compound; symmetry; system; functional; remark; result; experiment
Bi3SbTe6; No. 6; -; HSE06@PBE; -; theoretical lowest direct bandgap 0.696 eV; -
(111)-oriented Nb surface; -; slab thickness = 3.8 Å; optB88-vdW; doubtful: it includes the strain energy of another functional's geometry; surface energy γ 2.6 J m-2; Nb (Im-3m): mean surface energy = 2.1 J/m² (high temperature, printed temperature unit doubtful)
titanium sulfide (TiS2); No. 29; -; PET-MAD-S 1.6 (machine-learned potential); -; mean atomic volume 17 Å^3/atom; TiS2 (C2/m): volume = 39.12 Å³/atom (diffraction)
hafnium zinc oxide (HfZnO3); No. 155; O(i)^{×}, 40-site supercell, all Δμ = 0 relative to the elemental phases; SevenNet-l3i5+D3(BJ) (machine-learned potential); -; E_form 1.4 eV; -
rock-salt SrO; Fm-3m; (110) surface, 7.2 Å film; HSE06@PBE; -; CBM depth below vacuum 1.2 eV; SrO (Fm-3m): electron affinity = 1 eV
ordered Sn0.2Si0.8C; No. 160; V(C)^{×} (site 2 of 5), simulation box of 30 atoms; PBE; -; "avg. 1NN radial relaxation around the defect (+ outward, − inward) -0.014 Å; maximum atomic displacement in the host lattice 0.174 Å"; -
magnesium zinc oxide (MgZn2O3); No. 10; V(Zn)^{×} (site 3 of 3), simulation box of 48 atoms; HSE06; doubtful; total spin moment per cell 2 μB; -
thallium selenide (TlSe); No. 140; (101) face, slab thickness = 10.3 Å; PBE; doubtful: the cells may differ in a second way, such as a distortion that only some of them made, so their differences needn't come from the stated change; theoretical band gap 0.6 eV; bulk TlSe (I4/mcm): band gap = 0.74 eV (298 K)
CoZn3O4; Pm; Al substituting for Zn (site 3 of 3), 1 in 12; PBE; doubtful; average DOS within approximately ±0.4 eV of the Fermi level 0.142 states/eV per atom; -
PtPd2NiGe4; Pm; -; PBEsol; -; heat of formation -0.5 eV atom⁻¹; -
ScZnAlO4; R3m; Cu substituting for Zn, under -3% of biaxial strain in the (0001) plane (on the ordered crystal's own axes), 1 in 4; PBEsol; -; "unit-cell parameter a 3.118 Å; lattice constant c 25.91 Å; mean dopant-site bond length (CN = 4) 1.951 Å; atomic volume change ΔΩ/Ω0 0.189 %"; -
In3PAs2; No. 44; -; GFN1-xTB (tight binding); -; "GH 17.28 GPa; VRH Young's modulus 47.12 GPa; maximum zone-centre vibrational frequency of the computational cell 326.2 cm⁻¹; Poisson's ratio (Hill) 0.363; empirical Vickers hardness estimate 2.610 GPa; polycrystalline longitudinal elastic wave velocity vl 3.904 km/s"; -
(010)-oriented Nb2CN surface; No. 59; slab thickness = 8.8 Å; r2SCAN+rVV10; doubtful: it includes the strain energy of another functional's geometry; surface energy γ 1.7 J m-2; -
4H-C; -; -; PBE; -; mean atomic volume 6 Å^3/atom; C (Fd-3m): volume = 5.67 Å³/atom (313 K, diffraction)
barium lutetium niobium oxide (Ba2LuNbO6); No. 225; Lu(Ba)^{×}, simulation box of 30 atoms; PBE; doubtful: the moment doesn't fit the electron count, so bands are partly filled on this k-mesh; "total spin moment per cell 0.547 μB; max. atomic spin moment ms 0.242 μB"; -
indium aluminum oxide (InAlO3); No. 160; Al(i)^{×}, 35-site supercell, all Δμ = 0 relative to the elemental phases; r2SCAN; doubtful: it includes the strain energy of another functional's geometry; E_form 2.8 eV; -
potassium chloride (KCl); No. 71; O(Cl), doped at 1 in 16, biaxially strained by -1% in the (110) plane; PBEsol; -; "unit-cell parameter a 4.371 Å; lattice constant b 4.399 Å; lattice constant c 6.181 Å; mean dopant-site bond length (CN = 6) 2.949 Å; atomic volume change ΔΩ/Ω0 -1.149 %"; -
HfZr2CN2; No. 164; -; r2SCAN; -; "unit-cell parameter a 3.261 Å; lattice constant c 7.985 Å"; -
L10 CoPt; P4/mmm; (110) surface, 7.5 Å film; PBEsol; -; "average DOS within approximately ±0.2 eV of the Fermi level 1.459 states/eV per atom; spin polarization near the Fermi level -63.84 %; max. atomic spin moment ms 1.984 μB"; -
(100)-oriented ordered Sn0.5Si0.5O2 surface; No. 82; slab thickness = 10.5 Å; HSE06@PBE; -; theoretical band gap 4.3 eV; -
thorium scandium arsenide (ThSc3As4); No. 221; Sr(Th), 1-in-4 replacement; r2SCAN; -; "unit-cell parameter a 5.685 Å; mean dopant-site bond length (CN = 6) 2.857 Å; atomic volume change ΔΩ/Ω0 0.260 %"; -
ordered SnSe1.25S0.75; -; 2D form; PBE; doubtful: the cell and its end members may not have kept one structure; enthalpy of mixing from the two-dimensional end members SnSe2 and SnS2 of the same structure type 5.867 meV per atom; -
hafnium cobalt nickel silicide (HfCoNiSi2); No. 119; (100) face, slab thickness = 3.7 Å; RPBE; -; average DOS within approximately ±0.2 eV of the Fermi level 0.577 states/eV per atom; -
(11-20)-oriented hexagonal ZnSe surface; -; slab thickness = 6.0 Å; WC; -; E_vac − E_VBM 5.9 eV; ZnSe (phase not stated): ionisation energy = 6.82 eV (photothreshold)